DFT results

Calculations on ThCu$_{2}$Si$_{2}$ (I4/mmm, #139) with r²SCAN yield an average DOS within approximately ±0.2 eV of the Fermi level of 0.273 states/eV per atom. With vdW-DF-cx, we obtain for a free-standing 2D crystal of O1-CoO$_{2}$ (number of layers: 3) a magnetic moment per atom of 0.22 μB per atom. With LDA, we obtain for a free-standing 2D crystal of 1T-CrTe$_{2}$ (number of layers: 2) an average DOS within approximately ±0.2 eV of the Fermi level of 0.634 states/eV per atom, a spin polarization near E$_{F}$ of 51.42 % and a maximum atom-resolved spin moment of 2.848 Bohr magnetons. With PBEsol, we obtain for a (11$\bar{2}$0)-oriented CrNi$_{3}$ surface (P$\bar{6}$m2, #187) (7.4 Å thin film) (remark: doubtful) a WF of 4.40 eV. With HSE06@PBE, we obtain for In$_{3}$GaSe$_{3}$S (Pm, #6) a computed direct band gap of 1.046 eV. Calculations on a neutral Pt vacancy (VPt) in TiPtSe$_{4}$ (P$\bar{3}$m1, #164) (24 atoms/cell) with PBE+D3(BJ) yield an average DOS within approximately ±0.4 eV of the Fermi level of 0.441 states/eV per atom. With PBE, we obtain for the (11-20) surface of Al2AsBi (P3m1) (10.7 Å film) a specific surface energy of 0.33 J/m^2. With PBE+D3(BJ), we obtain for a free-standing 2D crystal of WS$_{2}$ (P6$_{3}$/mmc, #194) (number of layers: 2) an energy of cleavage of 0.57 J/m^2. With r²SCAN, we obtain for neutral H at an interstitial site (H$_\text{i}$) in w-BN (P6$_{3}$mc, #186) (36 atoms/cell) a computed maximum gap around the Fermi energy of 2.977 eV and a computed HOMO-LUMO energy gap ΔE$_{HL}$ of 1.935 eV. In the lab, undoped BN (hexagonal, P63/mmc) shows a band gap of 6.4 eV (approximate). Calculations on bcc Fe with MACE-MPA-0 (machine-learned potential) yield a speed of sound (longitudinal, polycrystalline) of 6.570 km s⁻¹, an aggregate shear-wave velocity V$_{S}$ of 3.563 km s⁻¹ and a Debye temperature derived from elastic moduli of 518.4 K. When it is measured, the longitudinal speed of sound is 5.95 km/s (polycrystal, 295 K), the transverse speed of sound is 3224 m/s, or 3.224 km/s (293 K) and the Debye temperature is 460 K (calorimetric, fit at T near theta/2). Calculations on LaGaO$_{3}$ (Imma, #74) with LDA yield a computed E$_{gap}$ of 3.42 eV. In experiments on LaGaO3 (orthorhombic perovskite, Pnma), the band gap is 4.4 eV. Calculations on ZrGe$_{2}$Si$_{3}$O$_{12}$ (P1, #1) with MACE-MPA-0+D3(BJ) (machine-learned potential) yield a ΔH$_{f}$ of -2.63 eV/atom. With LDA, we obtain for a free-standing 2D crystal of In$_{5}$GaSe$_{5}$S (Cm, #8) (1-layer-thick film) (remark: doubtful: it includes the strain energy of another functional's geometry) a ΔH$_{f}$ of -0.48 eV/atom. Calculations on a thin (010)-oriented layer of ordered Ta$_{0.25}$Nb$_{0.75}$Ru (ca. 12 Å thick, in the ordered crystal's own setting) with PBEsol yield an a of 3.054 angstrom, a unit-cell parameter b of 6.808 angstrom, an average nearest-neighbor distance ⟨d$_{NN}$⟩ of 2.615 angstrom and an out-of-plane distance between the outermost atoms of 11.00 angstrom. With PBE, we obtain for a sheet of Mo2SeS3 (remark: doubtful: it includes the strain energy of another functional's geometry) a mixing enthalpy ΔH$_{mix}$ with respect to MoS$_{2}$ and MoSe$_{2}$ in the same 2D structure of 1.706 meV atom⁻¹. Calculations on the (11-20) surface of HfZrCN (P3m1) (9.6 Å film) with SevenNet-l3i5 (machine-learned potential) yield a specific surface energy of 2.21 J/m^2.